1. α-tin monoxide: PBE+D3(BJ) volume 17.4 Å³/atom [observed: volume 17.48 Å³/atom (diffraction)]
2. NiTiGe in Pnma, No. 62: PBE volume 14.1 Å³/atom
3. SnSi3O8 in Pmmm: MACE-MPA-0 (machine-learned potential) volume 9.2 Å³/atom
4. potassium chloride (KCl) in Pm-3m, No. 221: LDA volume 23.8 Å³/atom [observed: KCl (Fm-3m): volume 31.15 Å³/atom (diffraction)]
5. CdRh2La2 in P4/mbm, No. 127: PBEsol volume 22.4 Å³/atom
6. GaAl2PAs2 in P1, No. 1: PBE volume 22.8 Å³/atom
7. GeSi3O8 in Pmmm: rigid-ion Morse (force field) volume 8.6 Å³/atom
8. Al3Cu2 in P-3m1, No. 164: SevenNet-l3i5 (machine-learned potential) volume 14.9 Å³/atom
9. Mg5S3Se2 in Cm, No. 8: PBEsol volume 23.9 Å³/atom
10. MoW5 in Cmmm, No. 65: PBE volume 16.1 Å³/atom
11. SnZr2GeSi2N8 in Pm, No. 6: LDA volume 13.2 Å³/atom
12. Cu2GeSe3 in Cc: MACE-MPA-0+D3(BJ) (machine-learned potential) volume 21.2 Å³/atom [observed: volume 21.48 Å³/atom (293 K, diffraction)]